Nb2TcRhAs2 (Pmc21)
functional: DFT-r2SCAN
volume: 15.5 Å³/atom

Li2NaSb (Fm-3m)
functional: r2SCAN+rVV10
density: 3.38 g/cm³
energy above competing phases: -15 meV/atom
cohesive energy: 2.49 eV/atom

Ra2RuH6 (P63mc)
functional: r2SCAN+rVV10
formation energy: -0.57 eV/atom

AlAs with 40% GaAs, doped with 10^18.93 cm⁻³ Zn, grown at 750 °C with anion share 0.5
functional: VASP (PBEsol with hybrid band edges)
log10 of the holes per cm³: 18.50
acceptor level: 0.0657 eV
supersaturation: -0.0543 eV

EuTe2Tl2 (P-3m1)
functional: DFT-r2SCAN
volume: 37.8 Å³/atom

AcPtSn (P21/c), (10-1) surface
functional: r2SCAN+rVV10
work function: 3.37 eV

Ba8Ge8H3 (Pm)
functional: r2SCAN+rVV10
density: 5.22 g/cm³
energy above competing phases: 10 meV/atom
cohesive energy: 3.71 eV/atom
states at Fermi level: 0.35 per eV per atom

Sc dissolved in Cu at 450°C under −0.8 GPa
functional: our DFT code (LDA)
remark: positive pressure is hydrostatic tension
solute-vacancy binding energy: 0.311 eV
solute's relaxation volume: 8.56 Å³
attempt frequency: 5.98 THz
log10 of the solute's D in cm²/s: -15.21

sodium tin bromide (R-3)
functional: DFT-r2SCAN
electronic permittivity by r2SCAN: 3.82

beta-beryllia
functional: r2SCAN+rVV10
formation energy: -3.00 eV/atom
measured: BeO (P63mc): formation enthalpy -609.4 kJ/mol (298 K)

indium oxychloride (P4/nmm)
functional: DFT-HSE06
theoretical band gap: 1.45 eV

Ni2Si2Tb (I4/mmm), (001)-oriented surface, without spin polarization
functional: DFT-r2SCAN
surface energy: 1.88 J/m2

NaYS2 (R-3m)
functional: r2SCAN+rVV10
formation energy: -2.16 eV/atom

La2Ru2Al (C2/c)
functional: DFT-r2SCAN
density: 7.57 g/cm³
cohesive energy: 5.24 eV/atom
states at Fermi level: 0.391 per eV per atom

CoGa2GeNi (P3m1)
functional: DFT-r2SCAN
magnetic moment: 0.00 μB/atom

hibonite (CA6)
functional: DD-r2SCANH
theoretical band gap: 8.33 eV

Pd5Sr3Y2 (P4/mmm)
functional: DFT-r2SCAN
theoretical band gap: 0.00 eV

orthorhombic SiS2 (Ibam)
functional: DFT-r2SCAN
magnetic moment: 0.00 μB/atom

Bi2Ca2O9Pb (R-3)
functional: DFT-r2SCAN
density: 6.95 g/cm³
energy above competing phases: 23 meV/atom
cohesive energy: 4.30 eV/atom

zinc antimonate (P-31m)
functional: DFT-r2SCAN
magnetic moment: 0.00 μB/atom

γ-cesium lead triiodide (Pnma), H interstitial
functional: the study of a defect (r2SCAN+rVV10, against HSE06's band edges)
defect's formation energy in mid-gap, under the growth that favours it: 2.09 eV

BeCuLa3S6 (P63)
functional: DFT-r2SCAN
bulk modulus: 53 GPa

CaCl6Pb (P312)
functional: r2SCAN+rVV10
formation energy: -1.59 eV/atom

Y2GeBr2 (R-3m)
functional: DFT-HSE06
theoretical band gap: 0.58 eV

Tl2CaO4 (Fd-3m)
functional: DFT-r2SCAN
formation energy: -1.47 eV/atom

GdMo2O9Sb (C2/c)
functional: DFT-r2SCAN
remark: the magnetic order is undecided
largest atomic moment: 6.89 μB
magnetisation: 0.39 T

Hg3MoO6 (R-3)
functional: DFT-HSE06
theoretical band gap: 1.46 eV

GaSb with 10^18.87 zinc dopant atoms per cubic centimetre, synthesized at 400 °C with the anion share set to 0.6
functional: HSE (33% exact exchange) defect energies in mass action
remark: in holes, at the solubility limit
log10 of the doping limit per cm³: 20.28

Cl3O2Pb2Tl (C2/m)
functional: DFT-r2SCAN
electronic permittivity: 4.80

zeolitic SiO2 (framework code ATS, P = 8 bar, T = 355 K)
functional: PBE-D3(BJ)
energy above the quartz form: 10.2 kJ/mol per T

Cd3Nb (Pm-3m)
functional: DFT-r2SCAN
volume: 19.5 Å³/atom
measured: volume 18.72 Å³/atom (diffraction)

Al2Se2Te (Cc), (100)-oriented surface
functional: r2SCAN+rVV10
semilocal ionisation energy: 5.24 eV
semilocal electron affinity: 3.81 eV